Calculated properties

DFT (PBE) run on GeSi3O8 (Cmmm), neutral Si vacancy (site 1 of 2), 24-atom cell finished: average outward displacement of the defect's nearest neighbors = 0.124 Å, largest host-atom relaxation distance = 0.172 Å
EAM (force field) run on Cu₃Ni₂ (C2/m) (remark: without LO-TO splitting) finished: highest-frequency Γ mode without LO–TO splitting = 267 cm⁻¹
r2SCAN+rVV10 run on Mo2SeTe3 (P21/m), sheet, 2 layers finished: ionisation energy = 4.75 eV
DFT-LDA run on HfSeTe (P6̄m2), under -0.5% of biaxial strain in the (0001) plane finished: N(E) within ~0.4 eV of E_F = 0.466 states/eV per atom
DFT (PBE) run on Pb₃Se₂Te(100) slab (Immm), 6.7 Å film finished: electron affinity = 4.42 eV
SCAN run on ordered Sn₀.₅Ge₀.₅O₂ (P2/c), hydrogen substituting for oxygen (H(O)) (next to 1 Ge and 2 Sn), 1 in 16 (remark: doubtful: it includes the strain energy of another functional's geometry) finished: substitution energy E_sub = 4.83 eV
DFT (PBEsol) run on perovskite RbMnF3 (Pm-3m), Cr substituting for Mn, 1 in 8 (remark: doubtful) finished: substitution energy E_sub = 0.48 eV
PET-OMAD-S (machine-learned potential) run on ZrSi2 (Cmcm), (001) surface, 3.7 Å film finished: surface energy per unit area = 1.74 J/m^2
rev-vdW-DF2 run on WSeTe (P6̄m2), arsenic substituting for selenium (As(Se)), 1 in 8 finished: length of lattice vector a = 3.426 Å, unit-cell edge length c = 13.40 Å, ⟨d⟩ from the doped site to its 3 NNs = 2.559 Å, ΔV/V (per-atom volumes) = -0.917 %
HSE06@PBE run on rutile magnesium difluoride(001) slab (P4₂/mnm), 7.5 Å film finished: electron affinity = 1.45 eV
DFT (PBEsol) run on Pt₂Ge (P31m), antimony substituting for germanium (Sb(Ge)) (site 2 of 2), 1 in 9 (remark: doubtful: it includes the strain energy of another functional's geometry) finished: substitution energy E_sub = 0.89 eV
DFT (PBE) run on In2Ga4P5As (Pm), neutral Ga-on-In antisite (next to 2 As and 2 P), 24-atom cell, from the pure elements (remark: doubtful: it includes the strain energy of another functional's geometry) finished: formation energy = -0.64 eV
DFT (PBEsol) run on cubic ruthenium diselenide, tantalum substituting for ruthenium (Ta(Ru)), 1 in 8 (remark: doubtful: the moment doesn't fit the electron count, so bands are partly filled on this k-mesh) finished: total magnetic moment per cell = 1.157 μB, largest atomic spin magnetic moment = 0.382 μB
DFT-LDA run on delta-titanium mononitride(110) slab, 7.5 Å film finished: N(E) within ~0.2 eV of E_F = 0.524 states/eV per atom
r2SCAN+rVV10 run on Mo4SSe3Te4 (P3m1), Sb substituting for Te (site 4 of 4), 1 in 12 finished: calculated highest occupied to lowest unoccupied eigenvalue gap = 0.000 eV
HSE06@PBE run on KH2PO3Te (Cm) finished: calculated largest spacing between adjacent energy levels near the Fermi level = 4.066 eV, calculated highest occupied to lowest unoccupied eigenvalue gap = 4.066 eV
MACE-MPA-0 (machine-learned potential) run on ordered PbSe₀.₆Te₀.₄(100) slab (C2/m), 19.4 Å film finished: surface energy per unit area = 0.26 J/m^2
DFT-LDA run on Tl, (0001) film, about 14 Å thick, with Cd for the outermost Tl finished: N(E) within ~0.2 eV of E_F = 0.632 states/eV per atom
DFT (PBEsol) run on calcite-type gallium orthoborate, germanium substituting for gallium (Ge(Ga)), 1 in 8 finished: substitution energy E_sub = 2.65 eV
PET-MAD-S 1.6 (machine-learned potential) run on rhombohedral elemental bismuth (R3̄m) finished: average volume per atom = 36.8 Å^3/atom [measured: volume = 35.38 Å³/atom (diffraction)]
SevenNet-l3i5 (machine-learned potential) run on Zr2Ti2CN3 (R3m), neutral Zr-on-Ti antisite (next to 3 C and 3 N), 32-atom cell, from the pure elements finished: formation energy = 0.22 eV
DFT (PBE) run on Zr2BC (R-3m) finished: length of lattice vector a = 3.361 Å, unit-cell edge length c = 16.96 Å, density ρ = 6.161 g cm⁻³, mean nearest-neighbour (NN) spacing = 2.379 Å, minimum nearest-neighbour distance = 2.356 Å
DFT (PBEsol) run on Li2Mg (Cmcm), (100) surface, 4.9 Å film (remark: doubtful: it includes the strain energy of another functional's geometry) finished: surface energy per unit area = 0.51 J/m^2
BLYP run on Cr₃MoO₈ (Pm) finished: N(E) within ~0.4 eV of E_F = 0.376 states/eV per atom, spin polarization near the Fermi level = 67.45 %, largest atomic spin magnetic moment = 2.492 μB
r2SCAN+D3(BJ) run on ZrSn2S3Se3 (Cm) finished: length of lattice vector a = 19.55 Å, cell length b = 3.740 Å, unit-cell edge length c = 6.099 Å, density ρ = 4.931 g cm⁻³, mean nearest-neighbour (NN) spacing = 2.601 Å, angle β between the conventional lattice vectors a and c = 91.18 °
HSE06@PBE run on ordered Ga₂AsBr₀.₅Cl₀.₅ (Pm) finished: calculated band gap = 1.30 eV
RPBE run on IrRh5 (C2/m), (100) surface, 6.6 Å film finished: workfunction = 4.65 eV
DFT (PBE) run on zinc blende cadmium(II) selenide(110) slab (F4̄3m), 13.2 Å film finished: ionisation energy = 5.69 eV [measured: CdSe (wurtzite, P63mc): ionisation energy = 6.62 eV ((110) face, photothreshold)]
PW91 run on NbTa₂C₃ (I4/mmm) (remark: doubtful: it includes the strain energy of another functional's geometry) finished: enthalpy of formation = -0.69 eV/atom
DFT (PBE) run on In2Ga2AlP5 (R3m) finished: transverse sound velocity v_t of the polycrystalline aggregate = 3.169 km s⁻¹, elastic Debye temperature θ_D = 368.6 K
SevenNet-0 (machine-learned potential) run on NaInF4 (R-3m) finished: average volume per atom = 13.4 Å^3/atom
DFT-LDA run on ordered Sb₂Te₁.₅Se₁.₅(010) slab (Cm), 4.1 Å film finished: ionisation energy = 5.00 eV